Simulation summary

With Boltzmann equation in r²SCAN, with K's mass set to 85, we obtain for tetragonal BiMgK [P4/nmm] (temperature: 300, mass of: K, mass: 85.0) a coherence fraction κC/(κP + κC) at 300 K from r2SCAN BTE calculations with one element's mass modified of 1.92 %, a relative weight of four-phonon processes in the scattering of heat-conducting phonons at 300 K after changing the mass of one atomic species (r2SCAN Boltzmann transport) of 20.8 %, a κ-weighted median phonon MFP at 300 K with mass substitution on one element (Boltzmann transport, r2SCAN meta-GGA) of 26.3 nm, a r2SCAN phonon thermal conductivity in the a direction at 300 K from Boltzmann transport theory with one element's mass artificially altered of 3.64 W/(m K), a r2SCAN lattice thermal conductivity κ_lat in the b direction at 300 K from the Boltzmann transport equation with one element's mass altered of 3.64 W/(m K) and a c-axis lattice thermal conductivity at 300 K from the Boltzmann transport equation in r2SCAN with the atomic mass of one element altered of 1.31 W/(m K).
Calculations on Sc5O7 [C2/m] (spin-orbit: if heavy) with isotropic Eliashberg theory in r²SCAN yield a Tc from the isotropic Eliashberg equations using r2SCAN with any SOC correction applied of 0.0 K.
With DFT-r2SCAN, we obtain for Ca3Ti2O7 [Cmc21] a r2SCAN-BTE phonon thermal conductivity at 300 K, maximised over all directions of 3.63 W/(m K).
With vdW-DF3-opt2, we obtain for monoclinic NbTe2 a computed energy gap of 0.0 eV. Measurements on NbTe2 (C2/m) find a band gap of 0 eV (a metal, no gap).